crystal & space group & case & theory & remark & result & experimental value \\
\hline
monoclinic Ti₂WC₂ & Cm, No. 8 & - & TM & - & density of states N(E) averaged over approximately E_F ± 0.4 eV 0.318 states/eV per atom & - \\
Ga2In2AlN5 & R-3m & - & HSE06 & without LO-TO splitting & highest-frequency Γ mode without LO–TO splitting 703 cm-1 & - \\
monoclinic Ge₅S₃Te₂ & C2/m, No. 12 & - & r2SCAN & doubtful: the gap is so narrow that the bands may be inverted & harmonic mean of the directional hole effective masses 0.044 m0 & - \\
trigonal HgZn₅S₄Se₂ & P3m1, No. 156 & - & r2SCAN & - & formation energy -0.80 eV/atom & - \\
orthorhombic Sc₂HfN & Immm, No. 71 & (001)-plane biaxial strain: +1.2% & r2SCAN & without LO-TO splitting & highest-frequency Γ mode without LO–TO splitting 496 cm-1 & - \\
ScIn2AlN4 & P2/m & - & r2SCAN & - & isotropic aggregate V_S 4.336 km s⁻¹; Θ_D (elastic) 638.7 K & - \\
Ag2SnGeBr6 & R3 & -1.5% uniaxial strain along [0001] & PET-MAD-S 1.6+D3(BJ) (machine-learned potential) & without LO-TO splitting & highest-frequency Γ mode without LO–TO splitting 195 cm-1 & - \\
V2CuPd5 & I4/mmm & - & r2SCAN & - & atomic volume 14.0 Å^3/atom & - \\
hexagonal BaCuSi & P6₃/mmc, No. 194 & - & PET-OMat-S (machine-learned potential) & - & atomic volume 25.4 Å^3/atom & - \\
beta-MoB & - & (001)-plane biaxial strain: -0.8% & MACE-MPA-0 (machine-learned potential) & - & strain energy per atom 2.980 meV per atom; average in-plane stress (tensile positive) -5.829 GPa & - \\
tetragonal Li₂MgGeTe₄ & I4̄, No. 82 & (001)-plane biaxial strain: +2% & r2SCAN & - & a 6.592 Å; lattice constant c 11.74 Å; volumetric mass density 4.043 g/cm3; mean NN distance 2.680 Å; distance from tellurium to the closest atom in its first coordination shell 2.603 Å; longest Te–X distance (X = first-shell neighbor) 2.895 Å & - \\
orthorhombic LaCuSnS₃ & Ama2, No. 40 & - & PBEsol & - & electron band mass 1.28 m0 & - \\
tetragonal Sr₂CdO₃ & I4/mmm, No. 139 & - & r2SCAN & - & electron band mass 0.34 m0 & - \\
monoclinic Ba₂ScNbO₆ & C2/m, No. 12 & fixed Sr₂ScNbO₆ cell & HISS & - & theoretical E_g 5.12 eV & - \\
tetragonal SnSe & I4/m, No. 87 & - & LDA & - & theoretical E_g 0.34 eV & SnSe (orthorhombic GeS type, Pnma): band gap 0.9 eV \\
AgInC4P2N2 & Cmm2 & - & r2SCAN & without LO-TO splitting & highest-frequency Γ mode without LO–TO splitting 2272 cm-1 & - \\